Calculated properties

YScGa$_2$N$_4$ (space group I$\bar{4}$m2) by HSE06 => lattice parameter along the a axis 4.656 Å, unit-cell edge length c 8.441 Å, mass per unit volume 5.977 g/cm3, mean nearest-neighbour distance 2.050 Å
titanium disulfide (space group P4$_2$/nmc) by LDA => computed energy gap 0.84 eV; vs measured: TiS2 (C6, P-3m1): optical gap = 0.7 eV (298 K, Ti1+xS2, x near 0)
Sc$_2$BC$_2$ (space group I4/mmm), (001) plane strained biaxially by +1.5% by LDA => cell volume per atom 11.5 Å^3/atom
SrSnS$_3$ (space group Cmcm) by HSE06 => cell volume per atom 23.0 Å^3/atom
ZnN$_6$ (space group C2) by HSE06 => computed E$_g$ (direct) 5.206 eV, hole effective mass (harmonic mean over directions) 1.862 m0
Mn5Ge2 (space group C2/c) by PBEsol (remark: doubtful) => net magnetic moment μ 0.16 μ_B/atom; vs measured: Mn5Ge2 (κ, low-temperature phase): saturation moment per atom = 0.14 μB (100 K, N-type ferrimagnet, compensation point 395 K)
Ga$_5$N$_3$As$_2$ (space group C2) by r²SCAN => computed energy gap 0.93 eV
InAlTe2 (space group Cm) by PBEsol => frequency of the lowest Γ-point optical mode (negative values denote imaginary frequencies) 11.08 1/cm
Li$_4$CoSn$_2$S$_7$ (space group C2) by PBEsol+DMFT => maximum PM-phase persistent d-shell moment 2.798 μB, largest instantaneous d-electron local moment 2.841 μB
Ba2RuMgN (space group P4/mmm) by SevenNet-0 (machine-learned potential) => frequency of the lowest Γ-point optical mode (negative values denote imaginary frequencies) -33.65 1/cm
CCl$_3$F$_3$Si (space group C2/m), 2 GPa by rVV10 => average electron effective mass 1.86 m0
LaMn$_2$Si$_2$C (space group P4/mmm), FM ordering by LDA (VWN) => net magnetic moment μ 0.03 μ_B/atom
CuZrF6 (space group P-3) by AM05 => DOS within ~0.4 eV of E$_F$ 0.290 states/eV per atom, electron spin polarization in an energy window around E$_F$ -90.15 %, maximum atom-resolved spin moment 0.720 μB
SrTiP2O8 (space group P-3m1) by LAK => computed energy gap 2.67 eV; vs measured: SrTiP2O8 (phase not stated): optical gap = 3.6 eV (UV absorption edge, UV-Vis absorption)
MgMnRu$_4$Ga$_2$ (space group P4/mmm) by GAM (remark: doubtful) => net magnetic moment μ 0.15 μ_B/atom
NbPt3 (space group Pmmn) by r²SCAN => DOS within ~0.2 eV of E$_F$ 0.560 states/eV per atom
Cs2FeBrF6 (space group I4/mmm), no spin by WC (remark: doubtful: it includes the strain energy of another functional's geometry) => energy relative to the ferromagnetically initialized state 1379 meV per Fe atom
PbFCl-type lanthanum fluorosulfide, (001) plane strained biaxially by -0.5% by LDA => cell volume per atom 18.1 Å^3/atom; vs measured: unstrained LaSF (P4/nmm): volume = 19.09 Å³/atom (diffraction)
ordered Ga$_{0.25}$In$_{0.75}$P$_{0.5}$Sb$_{0.5}$ (space group Pm) by optB88-vdW => computed energy gap 0.00 eV
FeCoPtNi (space group Pmmm) by PBEsol => DOS within ~0.2 eV of E$_F$ 0.741 states/eV per atom, Fermi-surface average of v$_F$ 3.344 10⁵ m/s, electron spin polarization in an energy window around E$_F$ -40.66 %, maximum atom-resolved spin moment 2.844 μB, E$_{MAE}$ (easy axis > 0) 0.571 meV/atom, uniaxial magnetocrystalline anisotropy constant K$_u$ (positive for easy axis) 7.683 MJ/m³
GaAuTe$_2$ (space group R$\bar{3}$m) by r²SCAN => DOS within ~0.2 eV of E$_F$ 0.472 states/eV per atom, Fermi-surface average of v$_F$ 8.618 10⁵ m/s
GdCoPbSi$_2$ (space group Ama2) by HSE06 => DOS within ~0.4 eV of E$_F$ 0.275 states/eV per atom, electron spin polarization in an energy window around E$_F$ 1.29 %, maximum atom-resolved spin moment 7.111 μB
RuO4 (space group C2/c), -0.75% uniaxial strain along [100] by HSE06+D3(BJ) => optical absorption threshold at 10 per micron 3.667 eV, reflectance R at λ = 589 nm 18.32 %, 589 nm refractive index 2.497, imaginary refractive index (589 nm) 0.000, 193 nm refractive index 2.781, imaginary refractive index (193 nm) 1.357
La3Au3Al4Ga2 (space group Cm) by r²SCAN => lattice parameter along the a axis 7.506 Å, unit-cell edge length b 13.01 Å, unit-cell edge length c 6.076 Å, mass per unit volume 7.711 g/cm3, mean nearest-neighbour distance 2.737 Å, β angle of the conventional unit cell 114.3 degrees